1. zinc-blende CdS (F4̄3m), (110) facet, film thickness 14.4 Å: DFT (PBEsol) specific surface energy 0.43 J/m^2
2. orthorhombic CeTh₂O₆ (Immm), (001) facet, film thickness 5.8 Å: HSE06 hybrid DFT EA 1.73 eV
3. rhombohedral VInC₂ (R3m): DFT-LDA (remark: doubtful: it includes the strain energy of another functional's geometry) E_form 0.69 eV/atom
4. orthorhombic NbTi₂Zr₂N₅ (Immm), (010) facet, film thickness 8.8 Å: r2SCAN meta-GGA density of states within about 0.2 eV of the Fermi energy 0.376 states/eV per atom
5. TaNbN (P4/nmm): PET-OMat-S (machine-learned potential) (remark: without LO-TO splitting) top zone-centre optical mode 576 1/cm
6. orthorhombic ordered PtGe₀.₅Si₀.₅ (Pmn2₁), (100) facet, film thickness 3.7 Å: DFT-LDA WF 4.99 eV
7. LaYTe6 (Amm2), sheet, 2 layers: DFT-LDA WF 5.23 eV
8. BiSbSeTe2 (C2/m), sheet, 1 layer: HSE06@PBE calculated lowest direct bandgap 1.470 eV
9. 2H-SiC, (101̄0) facet, hydrogen-terminated film, 10.6 Å thick: DFT (PBE) E_vac − E_VBM 4.97 eV
10. monoclinic ScSi₂NbTe₈ (Cm), neutral Si vacancy (VSi) (next to 1 Sc and 3 Te), calculated in a cell of 36 atoms: RPBE calculated E_LUMO − E_HOMO 0.000 eV
11. orthorhombic SnSe (Pnma), atomically thin sheet, 3 layers thick: HSE06 hybrid DFT EA 3.52 eV; vs measured: SnSe (orthorhombic (GeS-type, Pnma)): electron affinity 4.03 eV ((100) face, photoemission plus optical absorption)
12. hexagonal ordered Hf₀.₅Zr₀.₅ (P6̄m2), Nb on the Zr site (NbZr), biaxial ε_∥ = +2% on (0001), doping level 1/18: DFT (PBEsol) unit-cell parameter a 3.232 angstrom, c-axis length 4.974 angstrom, mean distance between the dopant and its 12 nearest neighbours 3.138 angstrom, lattice volume change on a per-atom basis -0.382 %
13. tetragonal NiPd₂RuGe₂ (P4̄m2): MACE-MPA-0 (machine-learned potential) (remark: without LO-TO splitting) top zone-centre optical mode 259 1/cm
14. orthorhombic WTa₂CN₂ (Amm2): r2SCAN meta-GGA E_form -0.90 eV/atom
15. monoclinic ordered CdS₀.₂Se₀.₈ (Cm), Ag on the Cd site (AgCd) (site 2 of 5), substituted fraction x = 1/15: DFT (PBEsol) unit-cell parameter a 7.377 angstrom, cell parameter along the b axis 4.259 angstrom, c-axis length 17.56 angstrom, mean distance between the dopant and its 4 nearest neighbours 2.571 angstrom, lattice volume change on a per-atom basis -0.808 %
16. O3-CoNaO₂ (R3̄m), (112̄0) facet, film thickness 8.7 Å: WC WF 3.06 eV
17. Li2TaNbO6 (R3): HSE06+D3(BJ)-ATM calculated largest E_g near the Fermi energy 5.651 eV, calculated E_LUMO − E_HOMO 5.651 eV
18. trigonal WSSe (P3̄m1), atomically thin sheet, 4 layers thick: PET-OMat-S+D3(BJ) (machine-learned potential) cleavage energy E_cl 0.60 J/m^2
19. trigonal WMoScCsO₈ (P3m1): r2SCAN meta-GGA V/N 20.0 A^3/atom
20. tetragonal ordered Mg₀.₅Cd₀.₅Te (I4̄2d): DFT-LDA E_form -0.55 eV/atom
21. trigonal PtSnHfSe₆ (P3m1), Bi on the Sn site (BiSn), substituted fraction x = 1/4: HSE06 hybrid DFT (remark: doubtful: the moment doesn't fit the electron count, so bands are partly filled on this k-mesh) total spin magnetic moment of the cell 0.500 μ_B, largest atomic spin magnetic moment 0.045 μ_B
22. Si2CGe (Cm), (010) surface, 6.9 Å film: DFT (PBE) mean nearest-neighbor separation 1.989 angstrom, vertical distance between the film's topmost and bottommost nuclei 6.424 angstrom, minimum interatomic distance 1.804 angstrom
23. cubic ordered Cs₀.₇₅Rb₀.₂₅F (Pm3̄m): DFT (PBEsol) V/N 25.5 A^3/atom
24. hexagonal Pd₆GeSi₂ (P6̄2m), (101̄0) facet, film thickness 22.7 Å: optB88-vdW density of states within about 0.2 eV of the Fermi energy 0.216 states/eV per atom